Calculated properties

1. delta-cesium lead iodide: DFT-HSE06 calculated minimum vertical band gap 3.239 eV
2. rhombohedral WSTe (space group R3m): optB86b-vdW calculated minimum vertical band gap 1.581 eV
3. AlBN2 (space group P3m1): rVV10 calculated minimum vertical band gap 4.920 eV
4. orthorhombic InAl2P2As(100) (space group Imm2), 8.0 Å thick: r²SCAN+D3(BJ) calculated minimum vertical band gap 1.901 eV
5. Sb2Se3 (space group Pnma): PBE0@PBE calculated minimum vertical band gap 1.865 eV; vs experiment: smallest direct gap 1.17 eV (orthorhombic, 298 K)
6. orthorhombic tantalum pentoxide (Ta2O5) (space group Cmmm), (010) surface plane, 19.5 Å thick: HSE06@PBE calculated minimum vertical band gap 3.857 eV; vs experiment: bulk Ta2O5 (Amm2): band gap 4.0 eV (powder, diffuse reflectance)
7. orthorhombic Ga2PAs(110) (space group Pmc2_1), 10.3 Å thick: PW91 calculated minimum vertical band gap 1.260 eV; vs experiment: GaP0.5As0.5 (alloy, F-43m): smallest direct gap 2.04 eV (polycrystal, 1e+17 carriers per cm³, 300 K, electroreflectance)
8. ZB indium phosphide(110), 8.4 Å thick: HSE06@PBE calculated minimum vertical band gap 1.825 eV; vs experiment: bulk InP (cubic, F-43m): band gap 1.34 eV (293 K)